- beta-Sn (space group I4$_1$/amd), under biaxial strain of -0.8% in the (100) plane: HSE06 theoretical band gap E$_g$ 0.00 eV [experiment: unstrained Sn (I41/amd): band gap 0 eV (a metal, no gap)]
- 1T''-NbTe$_2$: HSE06+D3(BJ) mean atomic volume 23.8 Å3/atom [experiment: volume 26.20 Å³/atom (diffraction)]
- BaSr2Mg (space group Fm-3m): PET-OMat-S (machine-learned potential) longitudinal sound velocity v$_l$ (polycrystalline) 3.080 km s⁻¹, transverse sound velocity v$_t$ of the polycrystalline aggregate 1.948 km s⁻¹, Θ$_D$ (elastic) 180.8 K
- Rh$_{10}$SnPb (space group C2/m), uniaxial strain ε = -1% along [100]: r2SCAN longest Rh–X distance (X = first-shell neighbor) 2.845 Å, mean ε$_{trans}$ 0.369 %